NiPtF6 (R-3, #148) was studied in r2SCAN+rVV10, where its largest atomic moment equals 1.69 μB, its magnetisation equals 0.25 T and its lead of parallel spins over the best other order equals 2 meV per magnetic atom. Experimentally, it has a saturation moment per atom of 0.136 μB (LiSbF6 type, 4.2 K, magnetization vs 1/H).
Within r²SCAN, Y12Ni6Sb (Im-3, #204) (remark: the magnetic order is undecided) is found to have a largest atomic moment of 0.05 μB, a magnetisation of 0.03 T and a size of the spin polarisation at Fermi level of 18 %.
quaternary Heusler MnCoRhSn was studied in r²SCAN, where its largest atomic moment equals 3.72 μB, its magnetisation equals 1.04 T, its size of the spin polarisation at Fermi level equals 43 % and its lead of parallel spins over the best other order equals 145 meV per magnetic atom. As measured, MnCoRhSn (F-43m) has a saturation moment per atom of 1.208 μB (5 K, SQUID magnetometry).
Ag8Cu8Hg8CrGe7S32 (I-4) was studied in r²SCAN (remark: the magnetic order is undecided), where its largest atomic moment equals 2.07 μB, its magnetisation equals 0.02 T and its lead of parallel spins over the best other order equals -1 meV per magnetic atom.